First-principles data

- Co2AgAl2 in I4/mmm: LAK density of states N(E) averaged over approximately EF ± 0.2 eV 0.525 states/eV per atom, spin polarization near EF -49.87 %, largest local magnetic moment (spin contribution) 1.639 Bohr magnetons
- RbMgBi in P4/nmm, on the lattice of KMgBi: r2SCAN bulk modulus B 29 GPa
- NaBiOTe in P4/nmm: PBE+D4 formation energy -0.8 eV atom⁻¹
- CaCl2-type calcium bromide, under uniaxial strain of +1% in the [010] direction: PBE direction-averaged hole mass mh (harmonic mean) 0.850 m_0, E_strained − E_unstrained 0.152 meV atom⁻¹, uniaxial stress (tension positive) 0.144 GPa
- cubic niobium nitride: PW91 (remark: without LO-TO splitting) highest-frequency Γ mode without LO–TO splitting 358 cm⁻¹
- TiS2, sheet: PET-OMAD-S (machine-learned potential) (remark: without LO-TO splitting) highest-frequency Γ mode without LO–TO splitting 370 cm⁻¹
- Ge2NF in Pmn21: PBE (remark: doubtful: it includes the strain energy of another functional's geometry) formation energy -0.6 eV atom⁻¹
- MoO3 in Pm-3m: PET-MAD-S 1.6 (machine-learned potential) polycrystalline longitudinal elastic wave velocity vl 9.026 km s⁻¹, transverse elastic wave velocity in the polycrystal 4.993 km s⁻¹, θD from elastic constants 693.4 K [measured: MoO3 (Pnma): Debye temperature 340 K (calorimetric, specific heat)]
- cesium bisulfate (CsHSO4) in P21/c: PBE calculated Eg^dir 5.795 eV
- Ta2Mo2S7Se in P3m1, +1.5% biaxial strain in the (0001) plane: PBE+D3(BJ) out-of-plane strain normal to (0001) -0.407 %
- ferroelectric sodium nitrite: SCAN electron band mass 2.98 m_0
- ordered TiTa0.5Nb0.5Co4 in R3m, under uniaxial strain of +4.5% in the [11-20] direction: PBEsol (remark: doubtful: the average over energy may be far from the value at the Fermi level itself, and can even change the other way) density of states N(E) averaged over approximately EF ± 0.4 eV 1.394 states/eV per atom
- rock-salt silver(I) fluoride in Fm-3m, -0.5% (110) biaxial strain: AM05 cell volume per atom 15 Å3/atom [measured: unstrained AgF (Fm-3m): volume 14.89 Å³/atom (diffraction)]
- ordered Si0.75Ge0.25O2 in C2/m: MACE-MPA-0+D3(BJ) (machine-learned potential) cell volume per atom 8 Å3/atom
- Si2CO6 in C2, [010] axis strained by +2.4%, remaining dimensions unchanged: HSE06@PBE calculated Eg^dir 8.429 eV
- PbSnS2 in R-3m: MS2 cell volume per atom 25 Å3/atom
- Fe3Rh4In in Pmmm: LDA calculated band gap Eg 0.0 eV
- ordered W0.5Mo0.5S2, two-dimensional crystal, both in-plane lattice constants changed by -1%: PBEsol VBM depth below vacuum 5.8 eV
- 3C-silicon carbide: PET-MAD-S 1.6+D3(BJ) (machine-learned potential) cell volume per atom 10 Å3/atom [measured: volume 10.35 Å³/atom (diffraction)]
- NiPt in P3m1, +1.6% (11-20) biaxial strain: PBE cell volume per atom 14 Å3/atom
- Mo in Im-3m, at 6 GPa: PBE density of states N(E) averaged over approximately EF ± 0.2 eV 0.617 states/eV per atom, average Fermi velocity 8.020 10⁵ m/s
- ordered AlTa0.5Nb0.5O4 in Pnc2: LDA direction-averaged hole mass mh (harmonic mean) 1.415 m_0
- GeSi5N8 in I-4, -1% uniaxial strain along [110]: PET-MAD-S 1.6 (machine-learned potential) E_strained − E_unstrained 1.132 meV atom⁻¹, uniaxial stress (tension positive) -3.771 GPa
- AgCuAl3 in Cm, under uniaxial strain of +1.6% in the [100] direction: PBEsol calculated band gap Eg 0.0 eV